* AgIn (Pmma, orthorhombic): SCAN electronic DOS in a window of about ±0.2 eV centered on the Fermi energy 0.259 states/eV per atom, mean Fermi velocity ⟨vF⟩ 9.319 10⁵ m/s
* Zn₈Se₅Te₃ (P3m1, trigonal): DFT-LDA (remark: doubtful: the gap is so narrow that the bands may be inverted) direction-averaged hole mass mh (harmonic mean) 0.225 m_e
* titanium mononitride (TiN) (P-62m, hexagonal): HSE06 hybrid DFT formation enthalpy -1.44 eV/atom [experimental value: TiN (face-centred cubic, Fm-3m): formation enthalpy = -80.5 kcal/mol]
* Li₂BaHfO₄ (I-42m, tetragonal): r2SCAN meta-GGA lowest ω_opt(Γ) (< 0 if imaginary) 127.3 cm-1
* HfNbMo₂ (Pm, monoclinic): OFR2 computed bandgap 0.00 eV
* BaIn2PbO6 (R-3): HSE06+BSE lowest direct exciton binding energy 0.523 eV, BSE refractive index at 589 nm 2.069
* rocksalt zinc telluride (Fm-3m, cubic): DFT (PBEsol) volume per atom 22.6 Å^3/atom [experimental value: ZnTe (F-43m): volume = 28.08 Å³/atom (diffraction)]
* AgGaGeSe4 (I-4), +2.4% uniaxial strain along [100]: DFT (PBEsol) computed minimum direct band gap 1.026 eV [experimental value: unstrained Ag0.5Ga0.5Ge0.5Se2 (alloy, I-42d): band gap = 2.01 eV (UV-Vis diffuse reflectance)]
* Al₂NP (P3m1, trigonal), -0.5% biaxial strain in the (0001) plane: r2SCAN meta-GGA (remark: without LO-TO splitting) ω_max(Γ) 753 cm-1
* Co2Si (Fm-3m): DFT (PBEsol) magnetic moment 0.17 μ_B/atom
* IrAsTe (Pmn21), +1% biaxial strain in the (100) plane: DFT (PBEsol) volume per atom 20.6 Å^3/atom
* CaMnF6 (R-3): HSE06 hybrid DFT (remark: doubtful: two programs disagree under PBEsol) a 5.558 Å, c lattice constant 14.05 Å [experimental value: a = 5.21, c = 14.13 Å (LiSbF6 type)]
* BaSrGa₄O₈ (P-31m, trigonal): DFT-LDA formation enthalpy -2.57 eV/atom
* BaPbCdO2Br2 (Cm): SevenNet-l3i5 (machine-learned potential) bulk modulus 28 GPa
* ZrHf₂B₆ (P6/mmm, hexagonal): HSE06 hybrid DFT electronic DOS in a window of about ±0.2 eV centered on the Fermi energy 0.083 states/eV per atom
* Na₂YBiSe₄ (P2/m, monoclinic): B3PW91 computed bandgap 2.70 eV